Computed values

We ran HSE06@PBE on Mg3Zn5S4Se4 (space group Pm) (-0.75% uniaxial strain along [010]) and found that its calculated smallest direct gap is 2.907 eV.
We ran GLLB-SC on rhombohedral ordered Sn₁.₅Ge₁.₅N₄ (space group R3) (-2.4% (0001) biaxial strain) and found that its calculated smallest direct gap is 2.100 eV.
Experimentally, KInSe2 (C2/c) has an optical gap of 2.71 eV (at an unstated temperature, from a Tauc plot of absorption, on a film). When tetragonal KInSe₂ (space group I4̄2d) (-2% (001) biaxial strain) is calculated with PBEsol+D3(BJ), the calculated smallest direct gap is 1.494 eV.
In experiments on Ga1.5Al0.5O3 (alloy, monoclinic beta, C2/m), the band gap is 5.15 eV (film, XPS energy loss onset). When monoclinic ordered Ga₁.₅Al₀.₅O₃ (space group Cm) ((100) biaxial strain, ε_∥ = -2.4%, ε_⊥ = 0) is calculated with HSE06@PBE, the calculated smallest direct gap is 4.725 eV.
We ran DFT (PBE) on rhombohedral InGa₂N₃ (space group R3) (-2.4% (0001) biaxial strain) and found that its calculated smallest direct gap is 0.706 eV.
When trigonal ordered In₀.₂₅Ga₀.₇₅S (space group P3m1) (cell parameters taken from InGa₃Se₄) is calculated with r2SCAN+D3(BJ), the calculated smallest direct gap is 1.022 eV.
We ran HSE06@PBE on monoclinic Mg₃GeO₄ (space group C2/m) and found that its calculated smallest direct gap is 3.072 eV.
When unstrained Lu2O3 (cubic, Ia-3) is measured, the band gap is 5.8 eV. When A-type Lu₂O₃ (space group P3̄m1) (cell parameters taken from Y₂O₃) is calculated with HSE06 hybrid DFT, the calculated smallest direct gap is 5.355 eV.
When CsKH6SnO6 (space group R3) (+3% biaxial strain in the (0001) plane, other dimensions held) is calculated with HSE06@PBE, the calculated smallest direct gap is 5.410 eV.
We ran DFT (PBE) on trigonal ordered Cd₀.₅Zn₀.₅Te (space group P3m1) (+2% (0001) biaxial strain) and found that its calculated smallest direct gap is 0.599 eV.
We ran TASK on cubic perovskite KSnI₃ and found that its calculated smallest direct gap is 0.853 eV.
When BaAlSiH (space group P3m1) is calculated with HSE06@PBE, the calculated smallest direct gap is 1.695 eV.
We ran GW (G₀W₀@PBEsol) on orthorhombic ordered Sn₀.₅Si₀.₅O₂ (space group Cmmm) (+1% (001) biaxial strain) and found that its calculated smallest direct gap is 3.976 eV.
We ran rSCAN on portlandite (CaH₂O₂) (-0.75% (0001) biaxial strain) and found that its calculated smallest direct gap is 4.968 eV.
When rhombohedral Zn₂HfSnO₆ (space group R3) ((101̄0) biaxial strain, ε_∥ = +1.6%, ε_⊥ = 0) is calculated with DFT (PBE), the calculated smallest direct gap is 2.388 eV.
When orthorhombic Pb₂ZrTiO₆ (space group Pmm2) (+1.5% (010) biaxial strain) is calculated with HSE06 hybrid DFT, the calculated smallest direct gap is 3.637 eV.
We ran PBE+D3 on a nanosheet of Sb₂STe₂ and found that its calculated smallest direct gap is 0.845 eV.
We ran DFT (PBEsol) on rhombohedral Sc₂YAlO₆ (space group R3) and found that its calculated smallest direct gap is 4.456 eV.
When BaCdBiF (space group P4/nmm) is calculated with GW (G₀W₀@PBE), the calculated smallest direct gap is 0.666 eV.
We ran HSE06@PBE on a nanosheet of BiSb₃Se₂Te₄ (uniaxial strain ε_xx = +1%, x ∥ shortest lattice vector) and found that its calculated smallest direct gap is 1.289 eV.
When monoclinic Cd₃S₂Se (space group C2) is calculated with PBE+D3, the calculated smallest direct gap is 0.509 eV.
In experiments on unstrained Se (P3221), the smallest direct gap is 1.95 eV (at an unstated temperature). We ran DFT-LDA on t-Se (-1% (112̄0) biaxial strain) and found that its calculated smallest direct gap is 0.471 eV.
We ran r2SCAN meta-GGA on monoclinic InSc₂BN₄ (space group Cm) (-1.5% (010) biaxial strain) and found that its calculated smallest direct gap is 1.381 eV.
We ran HSE06@PBE on GaAlN2 (space group P3m1) (+2% biaxial strain in the (0001) plane, other dimensions held) and found that its calculated smallest direct gap is 3.868 eV.
We ran HSE06 hybrid DFT on a sheet of GeSnS2Se2 and found that its calculated smallest direct gap is 1.140 eV.
When trigonal In₈Te₃Se₃S₂ (space group P3m1) (uniaxial [11̄00] strain of +2.4%, laterally clamped) is calculated with HSE06@PBE (remark: doubtful: the gap is so narrow that the bands may be crossed or inverted), the calculated smallest direct gap is 0.124 eV.
We ran HSE06@PBE on rhombohedral Li₂SbNbO₆ (space group R3̄) (ε_[0001] = +1.5%, uniaxial) and found that its calculated smallest direct gap is 5.168 eV.
Measurements on TlI (Cmcm) find a band gap of 2.8 eV. We ran r2SCAN+rVV10 on TlI (space group Cmcm) and found that its calculated smallest direct gap is 2.415 eV.
We ran DFT (PBEsol) on calcite-type MnCO₃ and found that its calculated smallest direct gap is 2.160 eV.
When monoclinic SnTi₂O₆ (space group C2) (+0.5% (001) biaxial strain) is calculated with B3LYP+D3(BJ)-ATM, the calculated smallest direct gap is 5.607 eV.
We ran WC on WMoO6 (space group P21) and found that its calculated smallest direct gap is 1.159 eV.
When tetragonal PbTiO₃ (-1.2% (100) biaxial strain) is calculated with GW (G₀W₀@LDA), the calculated smallest direct gap is 4.243 eV.